{"formula": "CaPt₂AuB", "sg": "No. 129", "xc": "r2SCAN", "ΔEf [eV atom⁻¹]": -0.6}
{"formula": "chalcopyrite ZnGeSb₂", "xc": "r2SCANh", "ΔEf [eV atom⁻¹]": -0.1}
{"formula": "Sc2Ru3Si", "sg": "P63/mmc", "xc": "r2SCAN", "ΔEf [eV atom⁻¹]": -0.6}
{"formula": "KLi₂As", "sg": "No. 59", "xc": "r2SCAN", "ΔEf [eV atom⁻¹]": -0.7}
{"formula": "Ba16CuZn3Ga4N16", "sg": "Imm2", "xc": "optB86b-vdW", "ΔEf [eV atom⁻¹]": -0.6}
{"formula": "Ca₂ZnAs₂", "sg": "No. 6", "xc": "r2SCAN+rVV10", "ΔEf [eV atom⁻¹]": -1.1}
{"formula": "Ru₂OCl₆", "sg": "No. 12", "xc": "HSE06+D3", "ΔEf [eV atom⁻¹]": -0.7}
{"formula": "CaCl2", "sg": "P42/mnm", "xc": "r2SCAN", "ΔEf [eV atom⁻¹]": -2.7, "experiment": "CaCl2 (Pnnm): formation enthalpy = -795.7 kJ/mol (298 K, experimental value from the JANAF tables)"}